Simulation summary

Crystal & Space group & Case & Functional & Result & measured \\
\hline
Li2ZrO3 & Cmmm & (100) surface, 8.4 Å film & HSEsol & theoretical energy band gap 5.6 eV & bulk Li2ZrO3 (C2/c): smallest direct gap 5.5 eV (powder, UV-vis diffuse reflectance) \\
Hg$_{2}$SeTe & R3m & neutral Te$_\text{Se}$ center (site 2 of 2), 32-atom supercell & DFT (r2SCAN) & average displacement of first-nearest-neighbor atoms away from the defect site 0.106 Å; maximum host-atom displacement 0.114 Å & - \\